Crystal; Space group; Case; Functional; Remark; Result; expt.
beta-Si3N4; -; started as P63/m; PBE0; -; calculated Eg (direct) 6.769 eV; Si3N4 (Fd-3m): band gap 4.85 eV (powder, soft X-ray emission and absorption)
fcc W; -; -; AM05; -; "density of electronic states g(E) within roughly 0.2 eV on either side of the Fermi level 1.249 states/eV per atom; average vF 4.861 10⁵ m/s"; -
Zr5Co4Ni; P4/mmm; -; GGA-PBE; -; E_f -0.3 eV per atom; -
manganese silicide (Mn3Si); Pm-3m; -; PET-OMat-S (machine-learned potential); -; lowest ω_opt(Γ) (< 0 if imaginary) 239.5 cm^-1; -
BiAlSe3; R3c; -; PBE+D3(BJ); -; E_f -0.5 eV per atom; -
K3CO3F; R-3c; +2% biaxial strain in the (10-10) plane; MACE-MPA-0 (machine-learned potential); -; average volume per atom 18 Å³ per atom; unstrained K3CO3F (R-3c): volume 16.27 Å³/atom (diffraction)
ZrTi3Si2Ge2; Pm; +0.8% biaxial strain in the (010) plane; r²SCAN; -; "a-axis lattice constant 5.185 Å; unit-cell parameter b 3.659 Å; c-axis lattice parameter 7.334 Å; ρ 5.558 g/cc; average nearest-neighbor distance 2.556 Å; shortest bond length from Zr to its first coordination sphere 2.667 Å"; -
tin magnesium oxide (Sn5MgO6); P4mm; at 2 GPa; r2SCAN+D3(BJ); -; average volume per atom 16 Å³ per atom; -
tin zirconium oxide (SnZrO3); P4mm; -; SevenNet-l3i5 (machine-learned potential); -; average volume per atom 15 Å³ per atom; -
Sn4CSi3; Pmm2; -; DFT-LDA; -; average volume per atom 24 Å³ per atom; -
manganese oxide (MnO2); Pnnm; +3% uniaxial strain along [001]; GGA-PBEsol; -; "density of electronic states g(E) within roughly 0.2 eV on either side of the Fermi level 0.198 states/eV per atom; largest on-site spin moment 2.483 Bohr magnetons; total energy per atom referenced to zero strain 8.534 meV/atom; uniaxial stress (+ tensile, − compressive) 10.60 GPa"; unstrained MnO2 (rutile, P42/mnm): ordered moment 2.34 μB (for Mn, neutron scattering)
indium aluminum nitride (InAl2N3); I-4m2; on the lattice of GaAl2N3; PET-MAD-S 1.6 (machine-learned potential); -; lowest ω_opt(Γ) (< 0 if imaginary) 157.5 cm^-1; -
beta-Li3N; -; +1.5% biaxial strain in the (10-10) plane; HSE06@PBE; -; calculated band-gap energy 2.3 eV; unstrained Li3N (hexagonal alpha-Li3N, P6/mmm): band gap 2.18 eV (single crystal, optical measurement)
ZrGe3O8; Pm; -; GGA-PBE; -; calculated Eg (direct) 3.231 eV; -
zincblende GaP; F-43m; -; GW (G₀W₀@PBE); -; calculated band-gap energy 2.2 eV; band gap 2.24 eV (sphalerite, 298 K)
4H-SiC; P6_3mc; -2% uniaxial strain along [11-20]; GGA-PBEsol; -; average volume per atom 10 Å³ per atom; unstrained SiC (R3m): volume 10.33 Å³/atom (diffraction)
rhombohedral LaAlO3; R-3c; -; GGA-PBE; -; static dielectric constant κ 29; static permittivity 23 (perovskite, ceramic, at microwave frequency)
Ga4TeSSe2; -; atomically thin sheet; MACE-MPA-0 (machine-learned potential); without LO-TO splitting; maximum zone-center phonon frequency (no LO-TO splitting) 281 cm^-1; -
Sn2GePb5; Pmm2; -; GGA-PBE; -; lowest ω_opt(Γ) (< 0 if imaginary) 12.40 cm^-1; -
NbMoPt2; Pm; -1% biaxial strain in the (001) plane; r²SCAN; -; calculated band-gap energy 0.0 eV; -
WTe2; -; sheet, +1.6% uniaxial strain in its plane, at right angles to a shortest lattice vector; GGA-PBEsol; -; conduction band minimum below the vacuum level 3.6 eV; -
intermetallic Mn2AuZn; P4/mmm; -; DFT-LDA; -; E_f 0.2 eV per atom; -
GeSi2N4; Pm; +0.8% uniaxial strain along [001]; HSE06@PBE; -; calculated Eg (direct) 5.337 eV; -
cadmium magnesium telluride (CdMg3Te4); Cm; -; LAK; -; calculated band-gap energy 2.6 eV; CdMg3Te4 (alloy, F-43m): band gap 2.8 eV (film)